GdIr₃B₂ (#191) by r²SCAN => crystal density 15.55 g/cm3, energy of cohesion 7.03 eV atom⁻¹, N(EF) 0.36 per eV per atom
PrCu₂Ge₂ (#139) by GGA-PBE => incompressibility 96 GPa
KBaCrF₆ (#156) by r²SCAN+U => calculated energy gap 4.14 eV
Ba₂FeTcO₆ (#123) by r²SCAN+U => net spin moment 0.00 Bohr magnetons per atom
As₂Se₂S (#11) by r²SCAN+rVV10 => calculated minimum vertical gap between the valence and conduction bands 0.62 eV
Zr₅Sb₄ (#193) by GGA-PBEsol => formation enthalpy -0.77 eV atom⁻¹
NiTeO₄ (#109) by r²SCAN+U => net spin moment 0.00 Bohr magnetons per atom
LiLuTi₂O₆ (#146) by HSE => calculated minimum vertical gap between the valence and conduction bands 5.40 eV
Na₄TiO₄ (#2) by r²SCAN => crystal density 2.70 g/cm3, energy above the lowest-energy combination of other phases -63 meV atom⁻¹, energy of cohesion 4.57 eV atom⁻¹
ZrMn4As2 (P42/mnm) by GGA-PBEsol => average volume per atom 13.2 Å³ per atom
hausmannite (Mn₃O₄) by GGA-PBE => crystal density 4.80 g/cm3, energy above the lowest-energy combination of other phases -54 meV atom⁻¹, energy of cohesion 5.07 eV atom⁻¹; vs lab value: density = 4.856 g/cm³ (hausmannite), cohesive energy = 3226.6 kJ/mol, or 4.7774 eV per atom (enthalpy of atomisation at 298 K)
RbK₅S₃ (#119) by r²SCAN+rVV10 => formation enthalpy -1.26 eV atom⁻¹
Ba₄InNbO₈ (#129) by r²SCAN => crystal density 6.33 g/cm3, energy above the lowest-energy combination of other phases 22 meV atom⁻¹, energy of cohesion 5.71 eV atom⁻¹
Cs₃GeF₇ (#221) by r²SCAN+rVV10 => average volume per atom 19.9 Å³ per atom; vs lab value: Cs3GeF7 (P4/mbm): volume = 20.06 Å³/atom (diffraction)
YMgCo₄ (#216) by r²SCAN => formation enthalpy -0.07 eV atom⁻¹
ZrCl (#215) by r²SCAN+rVV10 => calculated energy gap 0.00 eV
RbBO2 (Cmc21) by r²SCAN+rVV10 => average volume per atom 15.6 Å³ per atom; vs lab value: RbBO2 (R-3c): volume = 16.12 Å³/atom (293 K, diffraction)
BaCdS₂ (#62) by HSE => calculated energy gap 2.64 eV
CsAgBr3 (I4/mmm) by HSE => calculated energy gap 0.00 eV
NaCo2Te2 (I4/mmm) by r²SCAN (remark: the magnetic order is undecided) => largest atom-resolved magnetic moment 1.99 Bohr magnetons, saturation magnetization 0.00 T, absolute spin polarisation at the Fermi level 0.0 %, energy change from FM to the most stable non-FM ordering -3 meV per magnetic atom
MnBeB (#63) by r²SCAN => formation enthalpy -0.27 eV atom⁻¹
KAgH₂ (#140) by DD-RSH-CAM with spin-orbit coupling => calculated energy gap 1.89 eV
MgAg₂Sn (#51) by GGA-PBE => net spin moment 0.00 Bohr magnetons per atom
monoclinic FeNbO₄ (#13) by r²SCAN+U => average volume per atom 10.9 Å³ per atom; vs lab value: volume = 10.82 Å³/atom (diffraction)